With TM, we obtain for rhombohedral LaBiRuAlO<sub>6</sub> (R3) a DOS near E<sub>F</sub> (about ±0.4 eV) of 0.343 states/eV per atom, a spin polarization near E<sub>F</sub> of -72.93 %, a highest spin moment of any atom of 0.717 μ_B and a ΔE<sub>mix</sub> vs. R-3 La<sub>2</sub>RuAlO<sub>6</sub> and R-3 Bi<sub>2</sub>RuAlO<sub>6</sub> of -4.259 meV per atom.

With PET-OMAD-S (machine-learned potential), we obtain for K2Na2SSe (P4mm) a volume of 26.9 Å3/atom.

With DFT (PBEsol), we obtain for orthorhombic ScZr<sub>3</sub> (Pmm2) a polycrystalline shear modulus in the Voigt-Reuss-Hill approximation of 44.89 GPa, a polycrystalline Young's modulus (Hill) of 115.2 GPa, a free-carrier plasma energy averaged over all directions of 3.023 eV, a ρ<sub>0λ</sub> averaged over transport directions of 21.11 10⁻¹⁶ Ω m², a Poisson's ratio ν<sub>H</sub> in the Hill approximation of 0.283 and a longitudinal wave speed c<sub>L</sub> in a polycrystal of 5.029 km/s.

With HSE06 hybrid DFT, we obtain for orthorhombic Ca<sub>3</sub>MgO<sub>4</sub> (Cmmm) (under uniaxial strain of -1.6% in the [001] direction) a computed bandgap energy of 5.54 eV.

Calculations on zinc-blende GaAs (F-43m) with PET-OMAD-S (machine-learned potential) (remark: without LO-TO splitting) yield a top zone-centre optical mode of 255 cm-1. As measured, it has a highest zone-centre phonon of 269 cm⁻¹ (far-infrared ellipsometry).

With r2SCAN meta-GGA, we obtain for TaRh7 (Fm-3m) a ρ(300 K) of 11.5 μΩ cm.

With HSEsol+SOC, we obtain for Mo3In (Cmmm) a computed bandgap energy of 0.00 eV.

With r2SCAN0, we obtain for rhombohedral B<sub>4</sub>PBiSb<sub>2</sub> (R3m) a volume of 16.7 Å3/atom.

Calculations on Rh2O3(II)-type indium oxide (biaxially strained by +1.5% in the (001) plane) with r2SCAN meta-GGA (remark: without LO-TO splitting) yield a top zone-centre optical mode of 617 cm-1. As measured, In2O3 (Ia-3) has a highest zone-centre phonon of 636 cm⁻¹ (at 10 K, by Raman spectroscopy, on a single crystal).

With r2SCAN+rVV10, we obtain for trigonal MgYAu<sub>2</sub>Cd<sub>2</sub> (P-3m1) (biaxially strained by +1% in the (0001) plane) a computed bandgap energy of 0.00 eV.

With PBEsol+DMFT, we obtain for niobium gallium carbide MAX phase (P6<sub>3</sub>/mmc) (biaxially strained by +0.8% in the (10-10) plane) a largest long-lived d-shell local moment in the paramagnetic state of 0.075 μ_B, a maximum equal-time d-shell moment of 1.694 μ_B and a quasiparticle mass enhancement of 1.083.

With WC, we obtain for MoPAs (Cmc21) (-2.25% biaxial strain in the (001) plane) a DOS near E<sub>F</sub> (about ±0.2 eV) of 0.163 states/eV per atom.